Simulation summary

formula & symmetry & measured & method & remark & E$_{form}$ [eV atom⁻¹] \\
\hline
ordered Cu$_3$Al$_{0.5}$Ga$_{0.5}$ & Pmm2 & - & r2SCAN+D3(BJ) & doubtful: it includes the strain energy of another functional's geometry & -0.16 \\
Li$_3$O$_8$P$_2$V & C2/m & - & PBE+U & - & -2.73 \\
CMoNTa & P3m1 & - & optB86b-vdW & doubtful: it includes the strain energy of another functional's geometry & -0.56 \\
CHfNV & R3m & - & PET-OMat-S (machine-learned potential) & - & -1.05 \\
FeLa$_2$MnO$_6$ & Fm$\bar{3}$m & - & LDA & doubtful: it includes the strain energy of another functional's geometry & -2.82 \\
ordered Zr$_{0.5}$Ti$_{0.5}$Si & Pmc2$_1$ & - & r²SCAN & - & -0.86 \\
Ge7Si & Cm & - & AM05 & doubtful: it includes the strain energy of another functional's geometry & 0.00 \\
lanthanum ferrite & R$\bar{3}$c & LaFeO3 (Pnma): formation enthalpy = -1374 kJ/mol (298 K) & GGA-PBE & doubtful: it includes the strain energy of another functional's geometry & -2.54 \\
Li4RuIrO6 & C2 & - & GGA-PBEsol & doubtful: it includes the strain energy of another functional's geometry & -1.53 \\
Ho4GdGa9Al6 & R-3m & - & PBE+U & - & -0.48 \\
ordered W$_{0.75}$Mo$_{0.25}$Si$_2$ & P2/m & - & MS2 & doubtful: it includes the strain energy of another functional's geometry & -0.24 \\
Co$_2$Fe$_5$Ni$_2$Pt & P4/mmm & - & GGA-PBEsol & - & 0.02 \\
Ba$_2$O$_{18}$SrV$_6$ & C222 & - & PBE+U & - & -2.69 \\
NbHfSrPbO$_{6}$ & F$\bar{4}$3m & - & LAK & doubtful: it includes the strain energy of another functional's geometry & -2.98 \\
ordered GaP$_{0.5}$As$_{0.5}$ & Pmn2$_1$ & - & PET-OMat-S (machine-learned potential) & - & -0.37 \\
ordered SnS$_{0.5}$Se$_{0.5}$ & P4/mmm & - & revTPSS & - & -0.47 \\